DFT results

compound & symmetry & case & functional & remark & result & measured \\
\hline
NiSrBr$_6$ & R$\bar{3}$, No. 148 & - & PBEsol & doubtful: two programs disagree under PBEsol & ν$_H$ 0.421; longitudinal wave velocity of the polycrystalline aggregate 2.782 km/s; polycrystalline shear wave velocity 1.027 km/s; θ$_D$ from the mean sound velocity 114.7 K & - \\
KB6 & Pm-3m & - & PBEsol & - & ν$_H$ 0.198; longitudinal wave velocity of the polycrystalline aggregate 10.88 km/s; polycrystalline shear wave velocity 6.679 km/s; θ$_D$ from the mean sound velocity 999.5 K & - \\
Rh$_3$TaB & Pm$\bar{3}$m, No. 221 & - & PBEsol & - & ν$_H$ 0.416 & - \\
GaZr$_3$C & Pm$\bar{3}$m, No. 221 & - & HSE06 & - & ν$_H$ 0.256; longitudinal wave velocity of the polycrystalline aggregate 6.338 km/s; polycrystalline shear wave velocity 3.632 km/s; θ$_D$ from the mean sound velocity 458.1 K & - \\
Cu$_4$IrTi & F$\bar{4}$3m, No. 216 & - & PBEsol & - & ν$_H$ 0.341; longitudinal wave velocity of the polycrystalline aggregate 5.223 km/s; polycrystalline shear wave velocity 2.569 km/s; θ$_D$ from the mean sound velocity 372.2 K & - \\
simple cubic BiBaO$_3$ & - & at 2 GPa & LDA & - & ν$_H$ 0.285; longitudinal wave velocity of the polycrystalline aggregate 5.274 km/s; polycrystalline shear wave velocity 2.894 km/s; θ$_D$ from the mean sound velocity 379.1 K & - \\
Ni$_7$W & P$\bar{6}$m2, No. 187 & - & HSE06 & - & ν$_H$ 0.339; longitudinal wave velocity of the polycrystalline aggregate 5.626 km/s; polycrystalline shear wave velocity 2.776 km/s; θ$_D$ from the mean sound velocity 417.1 K & - \\
rock-salt RbCl & Fm-3m & - & r2SCAN & - & ν$_H$ 0.288; longitudinal wave velocity of the polycrystalline aggregate 3.181 km/s; polycrystalline shear wave velocity 1.737 km/s; θ$_D$ from the mean sound velocity 174.3 K & Poisson's ratio 0.268 (298.15 K), longitudinal speed of sound 3.074 km/s (rock salt, 298 K, Hill average of single-crystal elastic constants, ultrasonic pulse), transverse speed of sound 1.657 km/s (NaCl structure, polycrystal, derived from elastic constants and density, VRH average), Debye temperature 165 K \\
In$_3$Fe & P4$_2$/mnm, No. 136 & - & HSE06 & - & ν$_H$ 0.243; longitudinal wave velocity of the polycrystalline aggregate 4.465 km/s; polycrystalline shear wave velocity 2.602 km/s; θ$_D$ from the mean sound velocity 313.5 K & - \\
GaMnCo$_2$ & P4/mmm, No. 123 & P4/mmm (form 2) before relaxation & r2SCAN & - & ν$_H$ 0.279; longitudinal wave velocity of the polycrystalline aggregate 5.880 km/s; polycrystalline shear wave velocity 3.255 km/s; θ$_D$ from the mean sound velocity 477.9 K & GaMnCo2 (L21 full Heusler, Fm-3m): Debye temperature 360 K (single crystal, calorimetric, specific heat) \\
IrTa$_7$ & Im$\bar{3}$m, No. 229 & - & PBEsol & - & ν$_H$ 0.381; longitudinal wave velocity of the polycrystalline aggregate 4.156 km/s; polycrystalline shear wave velocity 1.821 km/s; θ$_D$ from the mean sound velocity 238.1 K & - \\
GaCr$_4$Mo & F$\bar{4}$3m, No. 216 & - & PBEsol & - & ν$_H$ 0.316; longitudinal wave velocity of the polycrystalline aggregate 6.746 km/s; polycrystalline shear wave velocity 3.497 km/s; θ$_D$ from the mean sound velocity 503.0 K & - \\
SiH4 & I-43m & - & rVV10 & - & ν$_H$ 0.325 & - \\
FeWV$_2$ & Fm$\bar{3}$m, No. 225 & - & r2SCAN & - & ν$_H$ 0.291; longitudinal wave velocity of the polycrystalline aggregate 6.149 km/s; polycrystalline shear wave velocity 3.338 km/s; θ$_D$ from the mean sound velocity 471.6 K & - \\
YMg & Pm$\bar{3}$m, No. 221 & in the MgLa lattice & HSE06 & doubtful & ν$_H$ 0.181 & - \\
SrGeF$_6$ & Fm$\bar{3}$m, No. 225 & - & PBEsol+D3(BJ)-ATM & - & ν$_H$ 0.334 & - \\
antifluorite Li$_2$Se & Fm$\bar{3}$m, No. 225 & - & optB88-vdW & - & ν$_H$ 0.190; longitudinal wave velocity of the polycrystalline aggregate 4.980 km/s; polycrystalline shear wave velocity 3.081 km/s; θ$_D$ from the mean sound velocity 385.6 K & - \\
InCuAuHf & F$\bar{4}$3m, No. 216 & in the HfPdCuIn lattice & PBEsol & - & ν$_H$ 0.389 & - \\
Cu$_4$IrTa & F$\bar{4}$3m, No. 216 & - & PBEsol & - & ν$_H$ 0.314; longitudinal wave velocity of the polycrystalline aggregate 5.166 km/s; polycrystalline shear wave velocity 2.693 km/s; θ$_D$ from the mean sound velocity 387.3 K & - \\
double perovskite WCdBa$_2$O$_6$ & - & - & r2SCAN & - & ν$_H$ 0.303; longitudinal wave velocity of the polycrystalline aggregate 5.361 km/s; polycrystalline shear wave velocity 2.850 km/s; θ$_D$ from the mean sound velocity 386.9 K & - \\
ZrBi & P213 & - & r2SCAN & - & ν$_H$ 0.288; longitudinal wave velocity of the polycrystalline aggregate 3.984 km/s; polycrystalline shear wave velocity 2.172 km/s; θ$_D$ from the mean sound velocity 248.2 K & - \\
Cr$_2$V$_5$Mn & I4/mmm, No. 139 & - & r2SCAN & doubtful & ν$_H$ 0.424 & - \\
diamond cubic Si & Fd-3m & - & r2SCAN & - & ν$_H$ 0.212; Vickers hardness (empirical model) 10.47 GPa; longitudinal wave velocity of the polycrystalline aggregate 9.054 km/s; polycrystalline shear wave velocity 5.470 km/s; θ$_D$ from the mean sound velocity 662.0 K & Poisson's ratio 0.27 (298 K), Knoop hardness 1150 kgf/mm² (cubic, 298 K), longitudinal speed of sound 9.04 km/s, transverse speed of sound 5.5 km/s, Debye temperature 658 K (diamond, below 4 K) \\
Pb2AlNbO6 & Fm-3m & on the lattice of Ba2AlNbO6 & vdW-DF2 & - & ν$_H$ 0.280; longitudinal wave velocity of the polycrystalline aggregate 5.286 km/s; polycrystalline shear wave velocity 2.924 km/s; θ$_D$ from the mean sound velocity 406.6 K & - \\